First-principles data

Within r2SCAN+D3(BJ), an isolated sheet of Hf2 Pt1 Se3 Te3 in Cm (layer count 2) (remark: doubtful: the cells may differ in a second way, such as a distortion that only some of them made, so their differences needn't come from the stated change) is found to have a valence band maximum below the vacuum level of 4.98 eV. A (111)-oriented surface of ceria (cerium dioxide) (film thickness 12.5 Å) was studied in TASK, where its valence band maximum below the vacuum level equals 6.36 eV. When CeO2 (Fm-3m) is measured, the ionisation energy is 7.7 eV (film, (111) face, photoelectron spectroscopy). Within r2SCAN meta-GGA, a (001)-oriented surface of ordered PbSe0.8Te0.2 in I4/mmm (film thickness 15.4 Å) is found to have a valence band maximum below the vacuum level of 4.45 eV. Within HSEsol, a (100)-oriented surface of ordered In0.4Ga0.2Al0.4Sb in I-4m2 (film thickness 4.5 Å) is found to have a valence band maximum below the vacuum level of 5.22 eV. A (11-20)-oriented surface of calcium nitride hydride (Ca2NH) in R-3m (film thickness 7.1 Å) was studied in BEEF-vdW, where its valence band maximum below the vacuum level equals 3.18 eV. The (10-11) surface of YCr2O6 in P-31m (12.7 Å film) was studied in HSE12s, where its valence band maximum below the vacuum level equals 7.12 eV. A (100)-oriented surface of Cl1 I1 Rb1 in P-1 (film thickness 18.3 Å) was studied in GGA-PBEsol, where its valence band maximum below the vacuum level equals 5.29 eV. Within HSE12s, Ga on the In site in a sheet of indium monosulfide (InS) (1 in every 18 substituted) is found to have a valence band maximum below the vacuum level of 6.80 eV. Within GGA-PBEsol, the (100) surface of AlB2PAs2 in Imm2 (7.0 Å film) is found to have a valence band maximum below the vacuum level of 5.44 eV. Within HISS+SOC, a (001)-oriented surface of In1 Ir1 O4 in P2/c (film thickness 7.9 Å) is found to have a valence band maximum below the vacuum level of 7.60 eV. A (11-20)-oriented surface of ordered Cd0.25Zn0.75Se0.5Te0.5 in P3m1 (film thickness 8.4 Å) was studied in HSE06 hybrid DFT, where its valence band maximum below the vacuum level equals 6.00 eV. A (100)-oriented surface of strontium selenite (SrSeO3) in Pnma (film thickness 12.5 Å) was studied in r2SCAN+D3(BJ)-ATM, where its valence band maximum below the vacuum level equals 5.78 eV. A (100)-oriented surface of Li1 S2 Y1 in I4_1/amd (film thickness 10.8 Å) was studied in HSE06 hybrid DFT, where its valence band maximum below the vacuum level equals 5.99 eV. A (001)-oriented surface of scheelite scandium vanadate (film thickness 7.9 Å) was studied in r2SCAN+D3(BJ), where its valence band maximum below the vacuum level equals 8.14 eV. Within r2SCAN meta-GGA, a (010)-oriented surface of Cs1 Ge1 S5 Ta1 in P-1 (film thickness 13.2 Å) is found to have a valence band maximum below the vacuum level of 5.28 eV. A (10-10)-oriented surface of Al2 B3 Ga1 N6 in P31m (film thickness 8.6 Å) was studied in GGA-PBEsol, where its valence band maximum below the vacuum level equals 5.13 eV. Within HSE06 hybrid DFT, a (001)-oriented surface of Ca1 In1 N1 Sr1 in Cmcm (film thickness 4.9 Å) is found to have a valence band maximum below the vacuum level of 2.75 eV. Within r2SCAN meta-GGA, a sheet of MnCoO4 in C2/m (3 layers) is found to have a valence band maximum below the vacuum level of 8.15 eV. A (010)-oriented surface of ordered Hg0.4Zn0.6Se0.8Te0.2 in R3m (film thickness 4.2 Å) was studied in MS-B86bl, where its valence band maximum below the vacuum level equals 5.46 eV. Within r2SCAN+D3(BJ)-ATM, a (11-20)-oriented surface of Al2 As5 B1 In2 in R3m (film thickness 6.0 Å) is found to have a valence band maximum below the vacuum level of 4.83 eV. Within HSE06 hybrid DFT, a (11-20)-oriented surface of ordered Mg0.5Hg0.5S in R-3m (film thickness 5.9 Å) is found to have a valence band maximum below the vacuum level of 6.15 eV. A (010)-oriented surface of Ga1 P1 Sr1 in Pnma (film thickness 9.1 Å) was studied in HISS+SOC, where its valence band maximum below the vacuum level equals 3.36 eV. Within GGA-PBEsol, a (110)-oriented surface of K1 Na1 Pd1 Se2 in Cmc2_1 (film thickness 10.7 Å) is found to have a valence band maximum below the vacuum level of 3.74 eV. The (100) surface of LiSrBi in P4/nmm (9.6 Å film) was studied in GGA-PBEsol, where its valence band maximum below the vacuum level equals 3.29 eV. Within HISS, the (110) surface of AuSnSb2 in I-42d (9.0 Å film) is found to have a valence band maximum below the vacuum level of 4.81 eV. A (010)-oriented surface of ordered Hg0.2Zn0.8Se0.2Te0.8 in Cm (film thickness 6.4 Å) was studied in HISS, where its valence band maximum below the vacuum level equals 6.03 eV. Within r2SCAN meta-GGA, a (001)-oriented surface of aluminium niobate (AlNbO4) in P2/c (film thickness 7.3 Å) is found to have a valence band maximum below the vacuum level of 6.88 eV. Within HSE06 hybrid DFT, a (110)-oriented surface of B1 P1 Si2 in I-42d (film thickness 15.8 Å) is found to have a valence band maximum below the vacuum level of 4.97 eV. A (010)-oriented surface of O3 Sn1 Ti1 in P2_1/m (film thickness 7.5 Å) was studied in r2SCAN meta-GGA, where its valence band maximum below the vacuum level equals 6.14 eV. Within HSE06 hybrid DFT, a (010)-oriented surface of ordered In0.2Ga0.8As0.8Sb0.2 in Cm (film thickness 8.2 Å) is found to have a valence band maximum below the vacuum level of 5.24 eV. Within mTASK, a sheet of ZnPSeS2 in C2/m (1 layer) is found to have a valence band maximum below the vacuum level of 6.12 eV. A (010)-oriented surface of In3 S6 Sc1 in P2_1/m (film thickness 5.7 Å) was studied in GGA-PBEsol, where its valence band maximum below the vacuum level equals 6.25 eV.